According to GGA-PBEsol, YRu2Cd3 in P6/mmm, #191 has an average volume per atom of 19 Å3/atom.
At the AM05 level, V3Al2C2N3 in R3m, #160 shows a density of states N(E) averaged over approximately E_F ± 0.2 eV of 0.377 states/eV per atom.
At the HSE level, K2TeBr4I2 in C2/m, #12 (-1% biaxial strain in the (010) plane) shows an average volume per atom of 39 Å3/atom.
According to HSE06+D3, Cu2BiSbS2Cl4 in Amm2, #38 has a calculated lowest direct band-gap energy E_dir of 1.575 eV.
According to PBEsol+U, Ca3NiMnO6 in R-3c, #167 (remark: not the ground state) has a largest local spin magnetic moment μ_spin of 3.035 μB. Experiment gives Ca3NiMnO6 (R-3c) an ordered moment of 2.2 μB (for Mn, neutron powder diffraction).
At the WC level, Tl2MnSiSe4 in I-42m shows a largest local spin magnetic moment μ_spin of 4.135 μB.
According to SevenNet-0 (machine-learned potential), LaNi4Ga2Al in R-3m, #166 has a formation energy from the elements of -0.5 eV per atom.
According to r²SCAN, PtNi2 in P-3m1 has a density of states N(E) averaged over approximately E_F ± 0.2 eV of 1.262 states/eV per atom, a Fermi velocity averaged over the Fermi surface of 3.297 10⁵ m/s, a spin polarization around the Fermi energy of -75.66 % and a largest local spin magnetic moment μ_spin of 0.848 μB.
At the BEEF-vdW level, BeCAs2 in I-42d, #122 shows an average volume per atom of 16 Å3/atom.
According to rVV10, C10H10Cl4N2Pt in C2/m, #12 (at 3 GPa) has an average volume per atom of 10 Å3/atom. Measurements on C10H10Cl4N2Pt (C2/m) at ambient pressure find a volume of 11.74 Å³/atom (173 K, diffraction).
According to r²SCAN, Pt8Li in I4/mmm, #139 (on the lattice of Pt8Cu) has a mean distance to the closest neighbouring atom of 2.705 Å and a ⟨d⟩ from the Li site to its 12 NNs of 2.723 Å.
At the r²SCAN level, Nb2Cu3Ni in P63/mmc, #194 (on the lattice of Nb2Cu3Al) shows a calculated band gap E_g of 0.0 eV.